{"formula": "B2PrRh3", "sg": "P6/mmm", "xc": "DFT-r2SCAN", "plasma energy (a) [eV]": 3.2, "plasma energy (c) [eV]": 7.3}
{"formula": "PSnSr", "sg": "P4/nmm", "xc": "PBEsol with spin–orbit coupling", "plasma energy [eV]": 4.1, "root mean square Fermi speed [×10⁶ m/s]": 0.80, "states of both spins at Fermi level [per eV per atom]": 0.27, "electron phonon coupling lambda": 0.46, "transport electron phonon coupling": 0.51, "phonon energy below which half of the transport coupling lies [meV]": 9.3, "expt.": "electron–phonon coupling constant 0.55 (tetragonal CaGaN type, single crystal, by McMillan's formula, heat capacity with inverted McMillan formula)"}
{"formula": "Ti3Se2", "sg": "I4/mmm", "xc": "DFT-r2SCAN", "plasma energy [eV]": 2.9, "root mean square Fermi speed [×10⁶ m/s]": 0.40, "coupling weighted logarithmic mean phonon energy [meV]": 20, "coupling weighted root mean square phonon energy [meV]": 23, "lambda times mean square phonon energy [meV²]": 130, "phonon energy below which half of lambda lies [meV]": 19}
{"formula": "AsPtSm", "sg": "P6_3/mmc", "xc": "DFT-r2SCAN", "plasma energy [eV]": 2.6, "root mean square Fermi speed [×10⁶ m/s]": 0.45, "states of both spins at Fermi level [per eV per atom]": 0.27, "electron phonon coupling lambda": 0.28, "transport electron phonon coupling": 0.32, "phonon energy below which half of the transport coupling lies [meV]": 11}
{"formula": "D0a Cu3Ti", "xc": "DFT-r2SCAN", "plasma energy [eV]": 3.8, "root mean square Fermi speed [×10⁶ m/s]": 0.33, "coupling weighted logarithmic mean phonon energy [meV]": 17, "coupling weighted root mean square phonon energy [meV]": 21, "lambda times mean square phonon energy [meV²]": 150, "phonon energy below which half of lambda lies [meV]": 18}
{"formula": "MgIr2", "sg": "P63/mmc", "xc": "DFT-r2SCAN", "plasma energy (a) [eV]": 4.8, "plasma energy (c) [eV]": 4.2}
{"formula": "MoNbTi", "sg": "P3m1", "xc": "DFT-r2SCAN", "plasma energy [eV]": 5.1, "root mean square Fermi speed [×10⁶ m/s]": 0.38, "coupling weighted logarithmic mean phonon energy [meV]": 18, "coupling weighted root mean square phonon energy [meV]": 21, "lambda times mean square phonon energy [meV²]": 330, "phonon energy below which half of lambda lies [meV]": 20}
{"formula": "YPdCuSi2", "sg": "I-4m2", "xc": "DFT-r2SCAN", "plasma energy (a) [eV]": 5.0, "plasma energy (c) [eV]": 6.4}